{"compound": "Fe14Cu3Al10Si", "space_group": "Pmm2, #25", "method": "r2SCAN meta-GGA", "formation enthalpy [eV per atom]": -0.18}
{"compound": "monticellite (calcium magnesium orthosilicate)", "method": "PBEsol ΔSCF, scaled to measurement", "estimated energy of the first Ce³⁺ 4f–5d absorption band [eV]": 3.42}
{"compound": "lithium titanyl arsenate (LiTiO(AsO4))", "space_group": "Pnma, #62", "method": "HSE06 hybrid DFT", "computed smallest direct band-gap energy Eg,dir [eV]": 5.36}
{"compound": "Hg2(SO4)F2", "space_group": "C2/c, #15", "method": "HSE06+D3", "formation enthalpy [eV per atom]": -1.25}